DFT results

* rhombohedral GaAlB₂N₄ [R3m, rhombohedral], +2% biaxial strain in the (0001) plane: HSE06 computed smallest direct gap 5.016 eV
* dehydroxylated pyrophyllite (Al₂Si₄O₁₁), -0.75% uniaxial strain along [010]: DD-r2SCANH computed smallest direct gap 8.810 eV
* monoclinic SbNTe [P2₁/c, monoclinic]: GW (G0W0 from r2SCAN) computed smallest direct gap 1.579 eV
* monoclinic AlGa₂P₂Sb [Cm, monoclinic]: HSE06 computed smallest direct gap 1.503 eV
* rhombohedral ScBN₂ [R3m, rhombohedral]: LDA computed smallest direct gap 2.012 eV
* TaNO [I41md]: LDA computed smallest direct gap 1.873 eV; vs observed: TaNO (C2/m): smallest direct gap = 2.59 eV (powder, optical)
* PbZrO3 [P21/m], at 12 GPa: r²SCAN computed smallest direct gap 3.399 eV
* tetragonal BaZrO₃ [I4/mcm, tetragonal], +1.5% biaxial strain in the (001) plane: DSH computed smallest direct gap 5.841 eV; vs observed: unstrained BaZrO3 (cubic perovskite, Pm-3m): smallest direct gap = 4.86 eV (UV-visible transmittance)
* monoclinic Cs₃LaSc₂S₆ [Cm, monoclinic]: r²SCAN computed smallest direct gap 2.762 eV
* orthorhombic MgCd₂Se₂Te [Imm2, orthorhombic]: GGA-PBEsol computed smallest direct gap 0.949 eV
* cubic Li₆SbO₅I [F4̄3m, cubic]: LDA computed smallest direct gap 2.477 eV
* Rb2CaCl2I2 [I4/mmm], +2% biaxial strain in the (001) plane, other dimensions held: DD-RSH-CAM computed smallest direct gap 6.780 eV
* cubic Mg₃HgSe₄ [P4̄3m, cubic], +2.4% biaxial strain in the (111) plane: r²SCAN computed smallest direct gap 1.579 eV
* trigonal Rb₂LiAlF₆ [P3̄m1, trigonal], -2% biaxial strain in the (11-20) plane: GGA-PBEsol computed smallest direct gap 7.207 eV
* orthorhombic GeSn₃O₄ [Amm2, orthorhombic]: r²SCAN computed smallest direct gap 1.970 eV
* tetragonal PtTeO₄ [I4̄, tetragonal]: HSE06 computed smallest direct gap 1.862 eV
* tetragonal AlAs [P4₂/mnm, tetragonal]: evGW@r2SCAN computed smallest direct gap 2.532 eV; vs observed: AlAs (F-43m): smallest direct gap = 3.1 eV (0 K, at zone centre)
* monoclinic HgZnSeS [Cc, monoclinic], +2.4% uniaxial strain along [010]: LDA (remark: doubtful: the gap is so narrow that the bands may be crossed or inverted) computed smallest direct gap 0.047 eV
* MgSO4 [I-4]: BLYP computed smallest direct gap 5.298 eV
* LiHg2TlSe2S2 [C2]: GAM computed smallest direct gap 0.332 eV
* orthorhombic CsPbBr3 [Pnma], -0.8% uniaxial strain along [001]: HISS computed smallest direct gap 4.146 eV
* monoclinic Sr₂TaNbO₇ [Cm, monoclinic], -4.5% biaxial strain in the (001) plane: HSE06 computed smallest direct gap 5.945 eV
* rhombohedral As₂SSe₂ [R3̄m, rhombohedral], +3% biaxial strain in the (0001) plane, other dimensions held: B1WC computed smallest direct gap 0.965 eV
* Sr3Bi2Se6 [R-3m], -0.5% uniaxial strain along [1-100]: HISS computed smallest direct gap 1.474 eV
* tetragonal TaPO₅ [P4/nmm, tetragonal]: mBJ computed smallest direct gap 5.644 eV
* orthorhombic MgSiPBi [I2₁2₁2₁, orthorhombic]: evGW@r2SCAN computed smallest direct gap 0.960 eV
* cubic K₂TaBiO₆ [Fm3̄m, cubic]: HSE06 computed smallest direct gap 2.122 eV
* HfSe3 [P21/m], +1.5% shear strain between [100] and [010]: HSE06+D3(BJ) computed smallest direct gap 1.021 eV, ΔE vs. the undeformed cell 0.552 meV per atom, stress in shear 0.552 GPa
* alpha-PbO2-type GeO₂, +1.5% biaxial strain in the (001) plane: HSE06 computed smallest direct gap 3.800 eV; vs observed: unstrained GeO2 (rutile, P42/mnm): band gap = 4.68 eV (10 K, optical absorption)
* tetragonal AuGaSnS₄ [I4̄, tetragonal]: RS-DDH computed smallest direct gap 1.844 eV
* rhombohedral Ga₃AlP₄ [R3m, rhombohedral], -2.4% uniaxial strain along [0001], other dimensions held: HSE06 computed smallest direct gap 2.410 eV
* trigonal Na₂SnF₆ [P3̄1m, trigonal], on the lattice of Na2TiF6: r²SCAN computed smallest direct gap 6.466 eV